Simulation summary

crystal	space group	case	experiment	method	remark	result
Li2ClI	No. 122	-	-	DFT-r2SCAN	-	lattice constant a 5.940 angstrom; c 11.86 angstrom; density 2.797 g/cm3; mean nearest-neighbor separation 2.492 angstrom; mean Li–neighbor distance (2 nearest neighbors) 2.399 angstrom
CrWSb4	I422	-	-	OFR2	-	mean atomic volume 20.5 Å^3/atom
FeRh2In intermetallic	No. 123	at 12 GPa	-	DFT-PBEsol	without LO-TO splitting	highest optical phonon frequency at Γ 247 cm⁻¹
wurtzite zinc telluride	No. 186	-1.2% biaxial strain in the (0001) plane	ZnTe (P63mc): band gap 2.3 eV (nanostructure, micro-photoluminescence of single nanowires at room temperature)	GW (G0W0 from r2SCAN)	-	calculated min. direct gap 2.504 eV
gold indium antimonide (Au2In3Sb)	No. 115	-	-	DFT-PBEsol	-	lowest ω_opt(Γ) (< 0 if imaginary) 45.52 cm⁻¹; basal-plane ρ_e-ph at room temperature 20.45 μΩ cm; phonon-limited resistivity along the c axis at room temperature 24.88 μΩ cm; λ 0.629; electron mean free path (EMFP) at room temperature 6.893 nm
indium aluminum antimonide (In5AlSb6)	No. 146	-	-	DFT-r2SCAN	-	reciprocal of the direction-averaged inverse hole effective mass 0.070 m_0
Ti2AuZn	I4/mmm	-	-	WC	-	DOS within ~0.2 eV of E_F 1.112 states/eV per atom; mean Fermi speed 3.853 10⁵ m/s
zirconium niobium nitride (ZrNbN2)	No. 59	-	-	DFT-PBEsol	-	DOS within ~0.2 eV of E_F 0.411 states/eV per atom
Bi4S5Te	No. 12	-	-	PET-OMAD-S (machine-learned potential)	-	lowest ω_opt(Γ) (< 0 if imaginary) 18.91 cm⁻¹
Ti2Pd2GeSi	No. 160	+1.2% biaxial strain in the (0001) plane	-	DFT-PBEsol	without LO-TO splitting	highest optical phonon frequency at Γ 318 cm⁻¹
RuB (ruthenium monoboride)	No. 187	-	-	DFT (LDA)	-	calculated E_gap 0.00 eV
gallium aluminum nitride (GaAlN2)	No. 26	-2% biaxial strain in the (001) plane	-	DFT-PBEsol	-	ΔE vs. the undeformed cell 13.15 meV atom⁻¹; average in-plane stress (tensile positive) -9.500 GPa
silver cobalt selenide (AgCoSe2)	No. 122	-	-	DFT-PBEsol	-	mean atomic volume 21.3 Å^3/atom
L1₂-ordered Pt3Ag	-	+1.6% biaxial strain in the (001) plane	unstrained Pt3Ag (Pm-3m): volume 14.83 Å³/atom (diffraction)	EAM (force field)	-	mean atomic volume 15.2 Å^3/atom
BaPt2Li4 intermetallic	No. 139	-	-	DFT-PBEsol	-	formation energy from the elements -0.32 eV per atom
K4H2ClBr	No. 10	-	-	PBEsol+D3	-	formation energy from the elements -1.24 eV per atom